First-principles data

PET-MAD-S 1.6 (machine-learned potential) gives Ga₂Te₅ [I4/m, tetragonal] (-1.2% isotropic strain within the (001) plane) an atomic volume of 32 Å³ per atom.
DFT-r2SCAN gives ordered In₀.₅Ga₀.₅P₀.₂₅Sb₀.₂₅As₀.₅ [Pm, monoclinic] an atomic volume of 26 Å³ per atom.
DFT-PBEsol predicts that ordered PbS₀.₅Se₀.₅ [P-4m2, tetragonal] has an atomic volume of 37 Å³ per atom.
DFT-HSE06 gives HLi₃S [Pm-3m, cubic] an atomic volume of 11 Å³ per atom.
PET-OMAD-S (machine-learned potential) predicts that MgO₅Sn₂ [Cmcm, orthorhombic] has an atomic volume of 13 Å³ per atom.
r2SCAN+D3(BJ)-ATM+SOC predicts that CHf₃N₃Nb [P4/mmm, tetragonal] has an atomic volume of 11 Å³ per atom.
When unstrained Si (Ia-3) is measured, the volume is 18.26 Å³/atom (diffraction). PET-OMat-S (machine-learned potential) predicts that Si [Ia-3] (-3% biaxial strain in the (001) plane) has an atomic volume of 18 Å³ per atom.
DFT-HSE06 gives Ta₂W [I4/mmm, tetragonal] an atomic volume of 17 Å³ per atom.
In the lab, CaZn2P2 (P-3m1) shows a volume of 19.31 Å³/atom (diffraction). rev-vdW-DF2 gives CaZn2P2 [P-3m1] an atomic volume of 19 Å³ per atom.
DFT-r2SCAN predicts that InN₃Sc₂ [Pmmm, orthorhombic] has an atomic volume of 12 Å³ per atom.
As measured, BaSe (Fm-3m) has a volume of 35.94 Å³/atom (diffraction). DFT-HSE06 gives BaSe [R3m] an atomic volume of 36 Å³ per atom.
PET-MAD-S 1.6 (machine-learned potential) gives AlBaCu₂ [R-3m, rhombohedral] an atomic volume of 23 Å³ per atom.
Measurements on unstrained Au2Ti (I4/mmm) find a volume of 16.74 Å³/atom (diffraction). DFT-r2SCAN predicts that Au₂Ti [I4/mmm, tetragonal] (+1.2% isotropic strain within the (100) plane) has an atomic volume of 17 Å³ per atom.
DFT-PBEsol gives ordered Ga₀.₅Al₀.₅P [Pmm2, orthorhombic] an atomic volume of 20 Å³ per atom.
PET-OMAD-S (machine-learned potential) predicts that Ca4As2HBr [R-3m] has an atomic volume of 25 Å³ per atom.
SevenNet-l3i5 (machine-learned potential) gives Co₃SiTa₈ [P422, tetragonal] an atomic volume of 16 Å³ per atom.
DFT-PBEsol gives zinc-blende MgSe an atomic volume of 26 Å³ per atom.
DFT-PBEsol gives Al3BN4 [P-43m] (+0.5% biaxial strain in the (110) plane) an atomic volume of 9 Å³ per atom.
OFR2 predicts that Cu₂MgSc [Fm-3m, cubic] (-2% isotropic strain within the (111) plane) has an atomic volume of 15 Å³ per atom.
DFT-r2SCAN predicts that AuCu₂PdPt [Cm, monoclinic] (under 2.5 GPa pressure) has an atomic volume of 14 Å³ per atom.
HISS predicts that As₄W₃ [I4/mmm, tetragonal] has an atomic volume of 15 Å³ per atom.
DFT-PBEsol gives In4Al2NSbAs4 [Pm] an atomic volume of 25 Å³ per atom.
rSCAN gives CsAcF4 [P4/mmm] an atomic volume of 21 Å³ per atom.
MACE-MPA-0 (machine-learned potential) gives Cl₃W [R-3c, rhombohedral] an atomic volume of 23 Å³ per atom.
DFT-r2SCAN predicts that ordered GeS₀.₅Se₀.₂₅Te₀.₂₅ [Cm, monoclinic] (under 1.5 GPa pressure) has an atomic volume of 23 Å³ per atom.
PET-MAD-S 1.6 (machine-learned potential) gives Al₂GeS [I-42d, tetragonal] an atomic volume of 22 Å³ per atom.
PET-OMat-S (machine-learned potential) gives AgBaGa [P4/nmm, tetragonal] an atomic volume of 30 Å³ per atom.
DFT-PBEsol gives Br₂Cl₄K₂Mn [I4/mmm, tetragonal] (+1.2% isotropic strain within the (001) plane) an atomic volume of 26 Å³ per atom.
DFT-PBEsol gives ordered Ta₀.₅Nb₀.₅As [Imm2, orthorhombic] an atomic volume of 17 Å³ per atom.
DFT-r2SCAN predicts that Al₂GaP₂Sb [I-4m2, tetragonal] has an atomic volume of 23 Å³ per atom.
PET-OMAD-S (machine-learned potential) gives ordered In₃SbSe₀.₅S₁.₅ [Amm2, orthorhombic] an atomic volume of 24 Å³ per atom.
r2SCAN+rVV10 gives AlSnTe₃ [P-31m, trigonal] (-1% isotropic strain within the (0001) plane) an atomic volume of 32 Å³ per atom.